Ga2Se2S [Cm] / HSE / E_f -0.72 eV atom⁻¹
CuCrSi2Te6 [R3] / r2SCAN+D3(BJ) / volume 26.9 Å3/atom
NiLaO3 [Imma], under +1.5% shear between [010] and [001] / AM05 / density of states N(E) averaged over approximately E_F ± 0.2 eV 0.389 states/eV per atom
SnCoCuAu [P3m1], at a pressure of 10 GPa / r²SCAN / resistivity–mean free path product in the basal plane 11.94 10⁻¹⁶ Ω m² / ρλ along the c-axis 18.10 10⁻¹⁶ Ω m²
PtHf2Se3STe2 [Cm], under biaxial strain of +3% in the (001) plane / r2SCAN+D3(BJ) (remark: without LO-TO splitting) / highest optical phonon frequency at Γ 341 cm^-1
InSb [P42/mnm] / r²SCAN / volume 37.2 Å3/atom [expt.: InSb (F-43m): volume 34.12 Å³/atom (diffraction)]
beta-Sn [I41/amd], +1% uniaxial strain along [001] / r²SCAN / a-axis lattice constant 5.851 Å / unit-cell parameter c 3.237 Å / D_calc 7.115 g/cm3 / mean nearest-neighbor separation 3.035 Å / minimum distance from Sn to its nearest neighbors 3.035 Å / largest Sn–ligand distance in the first coordination shell 3.237 Å [expt.: unstrained Sn (white, tetragonal, I41/amd): density 7.31 g/cm³ (298 K); unstrained Sn (β-Sn, I41/amd): a = 5.83, c = 3.182 Å (polycrystal, matrix phase in melt-spun Sn-3.5Ag alloy, X-ray diffraction)]
SnZrO4 [I-4m2], under biaxial strain of +2.4% in the (001) plane / PET-OMat-S (machine-learned potential) / wavenumber of the lowest-lying optical phonon at the Brillouin zone centre (negative if imaginary) 132.4 cm^-1 / isotropic average of the lattice thermal conductivity tensor at 300 K 14.44 W/(m K) / lattice thermal conductivity κ_⊥ (normal to c) at 300 K 16.64 W/(m K) / lattice thermal conductivity parallel to c (300 K) 10.04 W/(m K) / average κ_L at 300 K (isotopically pure) 14.66 W/(m K)
BiLaCs2Se4 [P2/m] / r2SCAN+D4 (remark: doubtful: it includes the strain energy of another functional's geometry) / E_f -1.49 eV atom⁻¹
InGeCrF6 [P3], -0.75% uniaxial strain along [11-20] / HSE / calculated energy gap 3.49 eV
CdTe, uniaxially strained by +3% along [001] / PBEsol+D3(BJ) / calculated energy gap 0.68 eV [expt.: unstrained CdTe (sphalerite, F-43m): band gap 1.5 eV (at Γ)]
SrCdS2O8 [R-3] / SevenNet-0 (machine-learned potential) / bulk modulus 55 GPa